TiMnCoSn (F-43m), neutral Mn_Ti, relative to the pure elements, supercell of 32 atoms by DFT (PBEsol) → formation energy 1.49 eV
ZrAuAl2 (Cmcm), (0 1 0) surface, t_film = 15.3 Å by DFT (PBEsol) → surface energy 1.79 J/m2
Cs2NaScH6 (Fm-3m) by WC → lowest optical phonon at the zone centre (negative if imaginary) 71.34 cm⁻¹
HfZrAsP (P-6m2) by DFT (PBEsol) → elastic constant C33 248.4 GPa, elastic constant C44 135.4 GPa, Poisson's ratio (Hill average) 0.253, longitudinal speed of sound in a polycrystal 5.512 km/s, transverse speed of sound in a polycrystal 3.168 km/s, elastic Debye temperature 395.6 K
CsCl-type PdCu, Re_Cu, on 1 of 16 sublattice sites by HSE06 hybrid DFT → substitution energy 1.45 eV
rhombohedral double perovskite Ba2BiTaO6, Zn_Bi, on 1 of 4 sublattice sites by r2SCAN meta-GGA (remark: doubtful) → substitution energy 0.02 eV
TiCu2 (Cmcm), (1 0 0) surface, t_film = 15.7 Å by r2SCAN meta-GGA → work function 4.89 eV
PdTa2S4Se2 (C2/m) by r2SCAN+D3(BJ) → mean distance from Se to its 3 nearest neighbours 2.564 Å
wolframite-type GaTaO4, Ni_Ta, on 1 of 4 sublattice sites by HISS → theoretical widest gap near the Fermi level 2.407 eV, theoretical gap between filled and empty levels 0.348 eV, net spin moment of the cell 1 μB, largest spin moment on one atom 0.432 μB; vs observed: undoped GaTaO4 (P2/c): band gap 4.61 eV (powder, diffuse reflectance)
CsVS2O8 (P-3), neutral S interstitial, 36-atom cell, from the pure elements by HSE06 hybrid DFT (remark: doubtful: it includes the strain energy of another functional's geometry) → formation energy 2.87 eV
LiBa2CuP2 (P-6m2), (11-20) surface, t_film = 4.3 Å by WC (remark: doubtful: it includes the strain energy of another functional's geometry) → surface energy 0.71 J/m2
Ca6Pd2Ge (P31m), Pt_Pd, on 1 of 6 sublattice sites by BEEF-vdW (remark: doubtful: it includes the strain energy of another functional's geometry) → substitution energy -0.63 eV
Pd4Cu5 (I4/mmm), (1 1 0) surface, t_film = 11.3 Å by r2SCAN+rVV10 → work function 4.87 eV
V6CoPd (Pm-3), neutral Pd_Co, supercell size: 32 atoms by r2SCAN meta-GGA → mean outward shift of the defect site's first shell of neighbours 0.066 Å, largest shift of a host atom 0.071 Å
TiCoAl4 (Amm2), neutral V_Al (site 2 of 4), relative to the pure elements, supercell of 36 atoms by HSE06 hybrid DFT (remark: doubtful: it includes the strain energy of another functional's geometry) → formation energy 1.81 eV
VRh5, (010) film, about 11 Å thick by DFT-LDA → density of states within about 0.2 eV of the Fermi level 0.991 states/eV per atom